DFT results

r2SCAN+rVV10 run on Pb₃Sn₂SeTe₄ (I4/mmm), (110) slab, 9.5 Å thick layer finished: theoretical lowest direct bandgap = 0.593 eV
r²SCAN run on B10N8AsP (C222) finished: volume per atom = 7.1 Å3/atom
GAM run on Zr₂PdNiCu₂Ga₂ (P4̄m2), neutral nickel vacancy (VNi), supercell of 32 atoms finished: N(E) within ~0.4 eV of E_F = 0.433 states/eV per atom
HSE06+D3 run on Sc2CF2 (P-3m1) finished: theoretical largest E_g near the Fermi energy = 1.905 eV, theoretical HOMO-LUMO gap = 1.905 eV
r²SCAN run on V₅Au (Cmmm), (100) slab, 8.7 Å thick layer finished: workfunction = 4.85 eV
r2SCAN+rVV10 run on CaMnOS (Cmc2₁), (100) slab, 9.4 Å thick layer (remark: not the ground state; doubtful: it includes the strain energy of another functional's geometry) finished: specific surface energy = 1.03 J/m^2
GW (G₀W₀@r2SCAN) run on AuTlBr₄ (C2/m), gallium-for-thallium substitution (GaTl), 20% Ga doping finished: theoretical largest E_g near the Fermi energy = 2.265 eV, theoretical HOMO-LUMO gap = 2.265 eV
vdW-DF3-opt2 run on HfV2P (Cmcm), (100) surface, 8.3 Å film finished: N(E) within ~0.2 eV of E_F = 0.867 states/eV per atom
GGA-PBEsol run on KLiSe (P4/nmm) finished: single-crystal elastic constant C44 = 13.75 GPa, ν_VRH = 0.243, polycrystalline longitudinal elastic wave velocity v_l = 4.059 km/s, polycrystalline shear wave velocity = 2.364 km/s, Θ_D (elastic) = 271.4 K
MACE-MPA-0 (machine-learned potential) run on CuHgO₂ (C2/m), (010) slab, 4.5 Å thick layer finished: specific surface energy = 1.07 J/m^2
OFR2 run on Nb (Fd3̄m) finished: volume per atom = 18.4 Å3/atom [experiment: Nb (Im-3m): volume = 18.56 Å³/atom (diffraction)]
PBEsol+U run on CaCoF₄ (I4₁/a), (001) slab, 10.9 Å thick layer finished: maximum site-projected spin moment = 2.736 μ_B
vdW-DF3-opt1 run on BaAuZn₂Ga (I4mm) finished: N(E) within ~0.4 eV of E_F = 0.500 states/eV per atom
HSE06 run on YCo₂Ge₂ (P4/nmm), (100) slab, 4.0 Å thick layer (remark: doubtful) finished: N(E) within ~0.2 eV of E_F = 0.578 states/eV per atom
r²SCAN run on Na4NpO5 (I4/m) (remark: doubtful) finished: G_Hill = 39.64 GPa, E_Hill = 96.34 GPa, single-crystal elastic constant C11 = 72.84 GPa, single-crystal elastic constant C12 = 30.90 GPa, single-crystal elastic constant C13 = 40.99 GPa, single-crystal elastic constant C33 = 183.4 GPa
TPSS run on Mg₂NiS₂O₂ (Cmmm) finished: net spin moment = 0.10 μB per atom
LDA run on Sn₂GeSi (Pm), neutral native tin interstitial (Snᵢ), 24-atom host supercell, chemical potentials taken from the elemental phases (remark: doubtful: it includes the strain energy of another functional's geometry) finished: defect formation enthalpy ΔH_f = 2.15 eV
AM05 run on GeGaF5 (C2/c) finished: average electron effective mass = 0.92 m_0
HSE06 run on Cd₂HgZnTe₄ (Pmm2), selenium-for-tellurium substitution (SeTe) (next to 2 Cd, 1 Hg and 1 Zn), 1 of 16 replaced finished: theoretical largest E_g near the Fermi energy = 1.177 eV, theoretical HOMO-LUMO gap = 1.177 eV
r2SCAN+SOC run on BaAg₄As₂ (P4₂/mnm) finished: N(E) within ~0.4 eV of E_F = 0.208 states/eV per atom
WC run on paramelaconite (Cu₄O₃), nitrogen-for-oxygen substitution (NO) (site 1 of 2), 16.7% N doping finished: N(E) within ~0.4 eV of E_F = 0.404 states/eV per atom, cell spin magnetic moment = 0.001 μ_B, maximum site-projected spin moment = 0.000 μ_B
MACE-MPA-0 (machine-learned potential) run on HfZrAs₂S₂ (Imm2) finished: formation energy per atom = -1.16 eV/atom
HSE06 run on Hf₂Ti₂C₃N (R3̄m), (112̄0) slab, 7.9 Å thick layer (remark: doubtful: it includes the strain energy of another functional's geometry) finished: specific surface energy = 3.43 J/m^2
r²SCAN run on SrPtAl₆ (P4/mmm) finished: unit-cell parameter a = 4.335 angstrom, unit-cell edge length c = 8.500 angstrom
GGA-PBEsol run on V₇Ir (I4/mmm), manganese-for-vanadium substitution (Mn_{V}) (site 2 of 3), 1 of 28 replaced finished: substitution energy = -0.42 eV
r2SCAN+rVV10 run on Ba₃MnNb₂O₉ (P3̄m1), neutral niobium vacancy (VNb), 30-atom host supercell, chemical potentials taken from the elemental phases finished: defect formation enthalpy ΔH_f = 8.88 eV
r2SCAN+D4 run on In₆N₃PAs₂ (P31m), (101̄0) slab, 5.8 Å thick layer finished: electron affinity χ = 4.58 eV
SevenNet-0 (machine-learned potential) run on CuIn (P4/mmm) (remark: doubtful: it relaxed to a cell whose proportions differ from the given one's by over 8%) finished: bulk modulus B_0 = 80 GPa
PBEsol+SOC run on Mg₄SeTe₃ (R3m), bismuth-for-selenium substitution (BiSe), 1 of 4 replaced (remark: doubtful: the moment doesn't fit the electron count, so bands are partly filled on this k-mesh) finished: cell spin magnetic moment = 0.600 μ_B, maximum site-projected spin moment = 0.156 μ_B, maximum on-site orbital magnetic moment (absolute value) = 0.041 μ_B
GGA-PBEsol run on TiNiSi-type TiPtGe, (001) slab, 11.2 Å thick layer finished: specific surface energy = 2.18 J/m^2
GGA-PBEsol run on Nb₁₀C₇ (C2/m) finished: smallest interatomic separation = 2.102 angstrom
vdW-DF2 run on Cs₂LiCrBr₆ (P3̄m1), (101̄0) slab, 12.9 Å thick layer finished: net spin moment = 0.30 μB per atom